| crystal | symmetry | system | method | remark | result | expt. |
|---|---|---|---|---|---|---|
| Hf2NbMo3 | R-3m | - | PET-OMAD-S (machine-learned potential) | - | volume per atom 18.0 Å³ per atom | - |
| epsilon-In2S3 | - | - | PBEsol | - | volume per atom 22.0 Å³ per atom | volume 21.83 Å³/atom (diffraction) |
| ZnMg5O6 | P-3m1 | 10 GPa | PET-MAD-S 1.6+D3(BJ) (machine-learned potential) | - | volume per atom 8.7 Å³ per atom | - |
| Ga5As3Sb2 | R3m | - | PBEsol | without LO-TO splitting | ω_max(Γ) 254 cm^-1 | - |
| Sn2InPtBa | Imm2 | - | PBEsol | - | electronic DOS in a window of about ±0.2 eV centered on the Fermi energy 0.402 states/eV per atom | - |
| TaNiCo4 | F-43m | - | PBEsol | - | electronic DOS in a window of about ±0.2 eV centered on the Fermi energy 1.716 states/eV per atom; spin polarization near the Fermi level -65.97 %; GH 100.7 GPa; Hill Young's modulus EH 265.2 GPa; elastic modulus C11 373.1 GPa; elastic modulus C12 176.1 GPa | - |
| Mo2NbC2 | R-3m | - | PET-OMAD-S (machine-learned potential) | without LO-TO splitting | ω_max(Γ) 638 cm^-1 | - |
| Sn3Sr2O8 | C2/m | - | r²SCAN | - | ⟨ε∞⟩ 3.412; long-wavelength refractive index n∞ averaged over polarisation directions 1.847 | - |
| Tl2VF4 | I4/mmm | - | r²SCAN | - | formation energy -2.41 eV per atom | - |
| metacinnabar (HgS) | - | - | B3PW91 | - | computed band gap 0.00 eV | HgS (F-43m): optical gap 0.54 eV (film, absorption edge from transmission and reflection) |
| In2VZr3C2 | P3m1 | - | LDA | - | electronic DOS in a window of about ±0.2 eV centered on the Fermi energy 0.404 states/eV per atom | - |
| TiCoZn | Cmcm | - | PBEsol | - | electronic DOS in a window of about ±0.2 eV centered on the Fermi energy 0.587 states/eV per atom; GH 73.22 GPa; Hill Young's modulus EH 191.7 GPa; ν_VRH 0.309; polycrystalline longitudinal elastic wave velocity vl 6.022 km/s; vt (polycrystal) 3.164 km/s | - |
| Zn2Be3Te5 | R3m | - | r²SCAN+rVV10 | - | volume per atom 24.7 Å³ per atom | - |
| K3BAs2 | C2/c | - | r²SCAN | - | mean nearest-neighbour (NN) separation for arsenic 1.868 Å | - |
| AgHg2InTeSe3 | Cm | - | MS0 | - | formation energy -0.30 eV per atom | - |
| coloradoite (HgTe) | - | +2% [111] uniaxial strain | r²SCAN | - | wavenumber of the lowest-lying optical phonon at the Brillouin zone centre (negative if imaginary) 97.01 cm^-1; isotropic average of the lattice thermal conductivity tensor at room temperature 1.240 W/(m K); lattice thermal conductivity perpendicular to the c axis at room temperature 1.211 W/(m K); κph ∥ c at room temperature 1.299 W/(m K); average lattice thermal conductivity of the isotopically pure crystal at room temperature 1.242 W/(m K) | HgTe (F-43m): thermal conductivity 2 W/(m K) (298 K, undoped); unstrained HgTe (F-43m): thermal conductivity 0.02 W/(cm K); unstrained HgTe (sphalerite, F-43m): thermal conductivity 2 W/(m K) (300 K) |